Calculated properties

CdI2-type TiCl2 (P-3m1) / PBE+D3 / local spin moment on Ti 0.52 μ_B
α-MoSi2 (I4/mmm) / rev-vdW-DF2 / lattice constant a 3.214 Å / c 7.865 Å [experiment: a = 3.203, c = 7.855 Å (MoSi2 type)]
AuIn2 (Fm-3m) / HSEsol / lattice constant a 6.499 Å [experiment: a = 6.51 Å (CaF2 type)]
L12 PdAu3 (Pm-3m) / r2SCAN+rVV10 / lattice constant a 4.044 Å
iseite (Mn2Mo3O8) / DFT-HSE06 / computed smallest direct gap 2.68 eV
NaYbS2 (R-3m) / vdW-DF2 / V/N 23.6 A^3/atom [experiment: volume 21.68 Å³/atom (293 K, diffraction)]
hcp Tc (P63/mmc) / vdW-DF2 / sound velocity, longitudinal 6.18 km/s / transverse acoustic velocity 3.31 km/s / Debye characteristic temperature 441 K [experiment: longitudinal speed of sound 6220 m/s (hcp, polycrystal, 298 K), transverse speed of sound 3270 m/s (hcp, polycrystal, 298 K), Debye temperature 411 K (A3)]
rock-salt CaO (Fm-3m) / vdW-DF2 / TO phonon frequency at Γ 263 cm⁻¹ [experiment: zone-centre TO phonon 295 cm⁻¹]
LuAg2 (I4/mmm) / rVV10 / V/N 20.9 A^3/atom
BaB6 (Pm-3m) / RPBE / elastic stiffness constant C33 368 GPa / elastic stiffness constant C44 100 GPa / elastic stiffness constant C66 100 GPa
rock-salt YN (Fm-3m) / PET-OMat (a learned potential that was trained on PBE), at its own relaxed structure and not DFT's / heat of formation -1.73 eV atom⁻¹ [experiment: formation enthalpy -71.5 kcal/mol (fcc, 298 K)]
CrSb2 (Pnnm) / DFT-PBE / heat of formation 0.06 eV atom⁻¹
BN (F-43m) / rev-vdW-DF2 / V/N 5.9 A^3/atom [experiment: volume 5.91 Å³/atom (diffraction)]
CaMgSi (Pnma) / r2SCAN+D4 / heat of formation -0.49 eV atom⁻¹
ZrIr (Pm-3m) / optB88-vdW / local spin moment on Ir 0.00 μ_B
Ce3Ga3Ge2O10S3 (P-62c) / AM05 / local spin moment on Ce 0.90 μ_B